| crystal | space group | lab value | method | volume [Å³/atom] |
|---|---|---|---|---|
| MnBr2 | #224 | - | r2SCAN+U+rVV10 | 31.8 |
| FeNa5O3 | #40 | - | r²SCAN | 15.0 |
| NaSb2 | #12 | - | HSE06 | 31.1 |
| LiAlSiO4 | R3 | LiAlSiO4 (Pna21): volume = 11.54 Å³/atom (diffraction) | r²SCAN | 14.0 |
| VCrO3 | #73 | - | r2SCAN+U | 10.2 |
| Lu2RbOF5 | #6 | - | r²SCAN | 13.3 |
| Gd2ScH3S3 | P-6m2 | - | r²SCAN | 14.7 |
| Hf3CeN4 | #139 | - | r²SCAN | 12.6 |
| Ta2Hf3Mn2O13 | #12 | - | PBE | 13.9 |
| Mn4SrO8 | #87 | - | PBE+U | 11.2 |
| InAgCs2Br6 | #164 | - | HSEsol | 34.2 |
| K4WMoTc2O12 | I41/amd | - | r2SCAN+rVV10 | 11.9 |
| cubic perovskite SrNbO3 | Pm-3m | SrNbO3 (Pnma): volume = 13.07 Å³/atom (diffraction) | HSE06 | 13.0 |
| Na2O | #62 | Na2O (Fm-3m): volume = 14.25 Å³/atom (diffraction) | r²SCAN | 12.9 |
| SnInBa | #194 | - | r²SCAN | 35.0 |
| RuB | P-6m2 | - | PBE | 10.2 |